Computed values

formula, space group, system, functional, remark, result, observed
Ca₂SiO₄, "Pbam, orthorhombic", -, r2SCAN, -, density ρ 3.700 g/cm^3; average nearest-neighbor distance 1.945 Å; cell length a 5.606 Å; cell parameter along the b axis 9.155 Å; lattice parameter c 3.012 Å; mean bond length between the Si site and its 6 nearest neighbours 1.873 Å, "Ca2SiO4 (larnite (β), P21/c): density 3.28 g/cm³ (measured specific gravity)"
TiZrGe, "Pmm2, orthorhombic", -, SevenNet-0 (machine-learned potential), -, bulk modulus B_0 117 GPa, -
Cd3ZnSe3Te, Cm, "+1.5% uniaxial strain along [100], other dimensions held", GLLB-SC, -, calculated direct band gap 0.990 eV, -
Na₂H₄O₂BrI, "Pmm2, orthorhombic", -, rMGGAC, -, average electron effective mass 0.40 m_e, -
Ti6N2O, P-31m, -, r2SCAN, -, calculated band-gap energy 0.0 eV, -
VMoN2, Pnnm, -, PBEsol, -, elastic-constant Debye temperature T_D 854.9 K, -
Zr₄S₃SeTe₄, "P3m1, trigonal", lattice parameters set to Sn₄S₃SeTe₄ values, rVV10, -, frequency of the lowest Γ-point optical mode (negative values denote imaginary frequencies) 16.16 1/cm, -
CBrN, "Pmmn, orthorhombic", at a pressure of 8 GPa, LDA, without LO-TO splitting, highest-frequency Γ mode without LO–TO splitting 2213 1/cm, "CBrN (Pmmn) at ambient pressure: highest zone-centre phonon 2190 cm⁻¹ (polycrystal, 78 K, Raman)"
SrPdAs, "I4₁md, tetragonal", -, mBEEF, -, D(E) averaged from about 0.4 eV below to about 0.4 eV above E_F 0.431 states/eV per atom, -
CsBiTe₂, "R-3m, rhombohedral", -, r2SCAN, -, average electron effective mass 0.17 m_e, -
CuMo₅, "Cmmm, orthorhombic", -, r2SCAN, -, D(E) averaged from about 0.2 eV below to about 0.2 eV above E_F 0.967 states/eV per atom, -
Hg₂PdCu₃, "P-3m1, trigonal", -, PET-OMat-S (machine-learned potential), -, ΔE_f 0.1 eV per atom, -
Zr₂Si, "I4/mcm, tetragonal", -, LDA, -, atomic volume 18 Å³ per atom, volume 19.29 Å³/atom (diffraction)
GeSe, "Cmcm, orthorhombic", -, N12-SX, -, calculated band-gap energy 0.0 eV, "GeSe (orthorhombic, Pnma): band gap 1.14 eV (single crystal)"
ordered Ge₀.₆₂₅Si₀.₃₇₅, "Pm, monoclinic", -, r²SCAN+rVV10, -, atomic volume 21 Å³ per atom, -
L12 Cu₃Ag, -, -, HSE06, -, ΔE_f 0.1 eV per atom, -